DFT-r2SCAN predicts that HfPbF₆ (Fm3̄m, No. 225) has a volume of 22.2 Å³/atom.
DFT-r2SCAN predicts that Li₃BAs₂Se₈ (P4̄, No. 81) has a volume of 23.4 Å³/atom.
r²SCAN+U gives TiCaLi₂O₄ (I4̄2m, No. 121) a volume of 11.1 Å³/atom.
DFT-r2SCAN predicts that rorisite (CaClF) (P4/nmm, No. 129) has a volume of 17.1 Å³/atom. Experimentally, it has a volume of 17.23 Å³/atom (diffraction).